DFT results

Within DFT (r2SCAN), rock-salt PbTe (space group Fm-3m) is found to have a share of the positive part of the expansion at 300 K that modes with a negative Grüneisen parameter cancel, by r2SCAN of 0.00 %.
Within r²SCAN+rVV10, C (space group Fd-3m) is found to have a shear modulus of 550 GPa and a Young's modulus of 1175 GPa. Measurements on C (Fd-3m) find a shear modulus of 534 GPa and a Young's modulus of 1000 GPa (diamond, 298 K).
CuMnGaS3 (space group Cm) was studied in DFT (r2SCAN), where its largest atomic moment equals 4.11 μB, its magnetisation equals 0.00 T and its lead of parallel spins over the best other order equals -65 meV per magnetic atom.
AlCoCsF₆ (space group Imma, No. 74) was studied in hybrid DFT (HSE06), where its net magnetic moment equals 0.00 μB per atom.
Co₂Fe (space group P4/mmm, No. 123) was studied in r²SCAN+DMFT at 600 K with a fixed double counting, paramagnetic, where its paramagnet's gap by DMFT equals 0.0 eV, its largest instantaneous local moment along one axis by DMFT equals 2.60 μB and its paramagnet's largest lasting local moment along one axis by DMFT equals 2.29 μB.
orthorhombic calcium zirconium trioxide was studied in diffusion Monte Carlo on cohesion (with LDA's fixed nodes, against r²SCAN), where its correction by diffusion Monte Carlo to the cohesive energy equals 0.03 eV per atom.
Within hybrid DFT (HSE06), KZrS2F (space group Pnma) is found to have a calculated band gap of 1.52 eV.
Within DFT (r2SCAN), Sr₃Si₂As₄ (space group C2/c, No. 15) is found to have a formation energy of -1.00 eV per atom.
Within DFT (r2SCAN), a (012)-oriented alpha-PbAlO₄B surface is found to have a surface energy of 0.78 J/m².
TlSeS (space group C2/c, No. 15) was studied in G0W0 with spin-orbit coupling, where its calculated band gap equals 1.44 eV.
LiPN₂ (space group I4̄2d, No. 122) was studied in r²SCAN+rVV10, where its volume equals 9.2 Å³ per atom. In experiments on LiPN2 (I-42d), the volume is 9.31 Å³/atom (diffraction).
W₂Y₂O₇ (space group C2/m, No. 12) was studied in r²SCAN+U, where its shear modulus equals 96 GPa and its Young's modulus equals 246 GPa.